Calculated properties

1. Co3ZrGe3 (space group Pnma): r2SCAN site magnetic moment (max.) 1.11 Bohr magnetons, saturation magnetic polarisation J_s 0.00 T, Fermi-level spin polarization magnitude 0.00 %, min(E_non-FM) − E_FM -31 meV per magnetic atom
2. La3Si3Sb (space group C2/m): r2SCAN ΔH_f -0.87 eV atom⁻¹
3. Zr4Sb2O13 (space group Cc), no spin: r2SCAN ρ_calc 6.06 g/cm^3, cohesive energy 6.27 eV atom⁻¹
4. V3BO (space group Cmcm): PBEsol ΔH_f -1.17 eV atom⁻¹
5. Ga5As3P2 (space group C2): HSE06, with r2SCAN's spin-orbit correction calculated cell absorber E_g 1.77 eV [measured: GaAs0.6P0.4 (alloy, F-43m): band gap 1.91 eV (300 K)]
6. IrCo5La4 (space group C2/m): r2SCAN stabilisation energy of spiral magnetic order with respect to the lowest-energy collinear order 0.0 meV per magnetic atom, twist rate of the spin spiral 0 ° per nm, angular deviation δθ from collinearity for the nearest twisted spin pair in the magnetic spiral 0.00 degrees
7. orthorhombic TiLaO3 (space group Pnma): r2SCAN+U bulk modulus K 168 GPa
8. Fe2MnNi6Si3O16 (space group R3m), start: HSE06: spin-polarised G0W0@HSE06 (with PBEsol+U's spin-orbit coupling added) E_g (HSE06+G0W0+SOC) 3.32 eV, CBM spin splitting (G0W0+SOC, HSE06 starting point) 0.81 eV, offset of the lowest unoccupied d level above the conduction band edge from HSE06-based G₀W₀ including spin-orbit coupling 0.00 eV